| crystal | symmetry | system | method | result | lab value |
|---|---|---|---|---|---|
| cubic BaFeO<sub>3</sub> | - | - | DFT (PBEsol) | net magnetization 0.7 μB/atom | saturation moment per atom 0.7 μB (cubic perovskite, powder, in a saturating field, magnetisation) |
| CoRh<sub>2</sub>Se<sub>4</sub> | C2/m, no. 12 | - | SevenNet-l3i5 (machine-learned potential) | V/N 18 Å³ per atom | - |
| PdAg<sub>2</sub>Se | Cmcm, no. 63 | -2.25% equibiaxial strain in (001) | DFT (r2SCAN) | density of states N(E) averaged over approximately E<sub>F</sub> ± 0.2 eV 0.118 states/eV per atom; strain energy 6.456 meV/atom; direction-averaged in-plane stress σ<sub>ip</sub> (positive for tension) -2.465 GPa | - |
| Al<sub>6</sub>As<sub>5</sub>Sb | P3m1, no. 156 | - | MACE-MPA-0+D3(BJ) (machine-learned potential) | lowest q = 0 optical phonon frequency ν<sub>opt</sub> (minus sign if imaginary) 40.22 cm⁻¹ | - |
| Ba<sub>2</sub>Pt<sub>2</sub>Pd<sub>2</sub>Sb<sub>3</sub> | I-4m2, no. 119 | - | PET-OMat-S (machine-learned potential) | arithmetic mean of the Voigt and Reuss shear moduli 23.87 GPa; isotropic Young's modulus in the Voigt–Reuss–Hill (VRH) scheme 64.60 GPa; stiffness matrix element C11 102.0 GPa; stiffness matrix element C12 44.78 GPa; stiffness matrix element C13 65.21 GPa; stiffness matrix element C33 113.3 GPa | - |
| Cs<sub>4</sub>Au<sub>2</sub>AsP | Amm2, no. 38 | - | DFT (LDA) | calculated energy band gap 0.7 eV | - |
| PN2Br5 | P1 | - | DFT (LDA) | calculated energy band gap 1.7 eV | - |
| Cd<sub>3</sub>BaO<sub>4</sub> | Cmmm, no. 65 | - | DFT (PBEsol) | V/N 15 Å³ per atom | - |